Computed values

formula	symmetry	system	theory	remark	enthalpy of formation [eV atom⁻¹]	expt.
Ca3ZnN	Pm-3m, cubic	-	HSE06 hybrid DFT	-	-0.46	-
Sc8SnBi3	I4mm, tetragonal	-	MACE-MPA-0 (machine-learned potential)	-	-0.55	-
In4Ga3As4Sb3	R3m, rhombohedral	-	PET-OMat-S+D3(BJ) (machine-learned potential)	-	-0.10	-
LuLaO2	R-3m, rhombohedral	-	SevenNet-l3i5 (machine-learned potential)	-	-2.93	-
Zr2Hf4SeS	Amm2, orthorhombic	-	DFT (PBEsol)	-	-0.77	-
MgGeSbAs	I2_12_12_1, orthorhombic	-	r2SCAN meta-GGA	-	-0.23	-
Sr2InAs2	Cmc2_1, orthorhombic	-	DFT (PBEsol)	-	-0.84	-
TiPd3	I4/mmm, tetragonal	-	HSE06 hybrid DFT	doubtful: it includes the strain energy of another functional's geometry	-0.74	TiPd3 (P63/mmc): formation enthalpy -260 kJ/mol
Pt7Cu5	C2/m, monoclinic	-	HSE06 hybrid DFT	doubtful: it includes the strain energy of another functional's geometry	-0.14	-
Cs8AgAu3Bi4	C2/m, monoclinic	-	PET-OMAD-S (machine-learned potential)	-	-0.39	-
Y2CuSe	Cmcm, orthorhombic	-	r2SCAN+D3(BJ)	-	-1.17	-
Co2Al5	P6_3/mmc, hexagonal	-	vdW-DF	doubtful: it includes the strain energy of another functional's geometry	-0.44	formation enthalpy -70 kcal/mol (298 K)
Sb6S3Se2Te4	Cm, monoclinic	2D form, 1 monolayer	rVV10	-	-0.14	-
Zr4CN3	P-3m1	-	r2SCAN meta-GGA	-	-1.64	-
Ba2Zn6In	P-3m1, trigonal	-	HSE06 hybrid DFT	-	-0.19	-
AgVF6	C2/m, monoclinic	-	r2SCAN meta-GGA	doubtful: it includes the strain energy of another functional's geometry	-2.55	-
Ru3Co2Al5	P2/m, monoclinic	-	optB88-vdW	doubtful: it includes the strain energy of another functional's geometry	-0.62	-
SrGa2Al	Pnma, orthorhombic	-	DFT (PBEsol)	-	-0.43	-
CdHg3SeS3	R3m, rhombohedral	-	PET-MAD-S 1.6 (machine-learned potential)	-	-0.37	-
TaNiGa	P-6m2, hexagonal	-	r2SCAN meta-GGA	-	-0.31	-
Ti3Ni4Ge2Si2	Immm, orthorhombic	-	TM	doubtful: it includes the strain energy of another functional's geometry	-0.80	-
La4H8Br3Cl	Pm, monoclinic	-	r2SCAN+D3(BJ)	-	-1.39	-
MoInO4	Cmmm, orthorhombic	-	DFT (PBEsol)	-	-1.77	-
Sr2Ca2Mg	I4/mmm, tetragonal	-	r2SCAN meta-GGA	doubtful: it includes the strain energy of another functional's geometry	0.00	-
PtNiSi2	P2_1/m, monoclinic	-	optB86b-vdW	doubtful: it includes the strain energy of another functional's geometry	-0.58	-
In6As5P	P31m, trigonal	-	PET-OMat-S+D3(BJ) (machine-learned potential)	-	-0.16	-
YNiB4	I4/mmm	-	r2SCAN+rVV10	-	-0.65	-
Hf4Ni4Al2SbAs	I-4, tetragonal	-	r2SCAN meta-GGA	-	-0.73	-
HfTiTe2	P-62m	-	r2SCAN-L	doubtful: it includes the strain energy of another functional's geometry	-0.66	-
SrIn2O4	Fd-3m, cubic	-	HSE06 hybrid DFT	-	-1.98	-
MnCoNi2	P4/mmm	-	DFT-LDA	doubtful: it includes the strain energy of another functional's geometry	0.03	-
La3RhIn3Sn2	P-62m	-	rev-vdW-DF2	doubtful: it includes the strain energy of another functional's geometry	-0.69	-